Calculated properties

Ta2CuAl [No. 139] was studied in PBEsol, where its direction-averaged resistivity scaling figure of merit (ρ0λ) equals 10.90 10⁻¹⁶ Ω m², its (ρλ)_ab equals 8.352 10⁻¹⁶ Ω m², its ρλ product along [001] equals 27.99 10⁻¹⁶ Ω m² and its VRH Poisson's ratio equals 0.333.
Within HSE06, Li3CuCl4 [R3m] is found to have a computed band gap of 3.66 eV.
TaCuGa2 [No. 123] was studied in r2SCAN, where its mean atomic volume equals 14.6 A^3/atom.
211 MAX phase Nb2AlC was studied in TM, where its mean atomic volume equals 14.4 A^3/atom.
Within HSE06, silver tetrachlorogallate [No. 82] is found to have a mean atomic volume of 32.2 A^3/atom.
Within GAM, In3AlAs2Sb2 [No. 156] (P = 4 GPa) is found to have a mean atomic volume of 30.1 A^3/atom.
Within PET-MAD-S 1.6 (machine-learned potential), LiYS2 [No. 123] is found to have a ΔEf of -2.09 eV/atom.
Hg3SSeTe [No. 8] was studied in HISS+SOC, where its mean atomic volume equals 29.1 A^3/atom.
Within GW (G0W0@r²SCAN), CsBe4As3 [P4/mmm] is found to have a computed band gap of 1.33 eV.
Experimentally, unstrained TeO2 (P41212) has a volume of 14.70 Å³/atom (diffraction). Within r2SCAN, alpha-tellurium dioxide (+1.2% [100] uniaxial strain) is found to have a mean atomic volume of 15.1 A^3/atom.
Ta2NbRu [P4/mmm] (-2.25% biaxial strain in the (100) plane) was studied in LDA, where its mean atomic volume equals 15.7 A^3/atom.
Within HSE06, Lu2OSeF2 [R-3m] (-2% biaxial strain in the (11-20) plane) is found to have a computed band gap of 3.91 eV.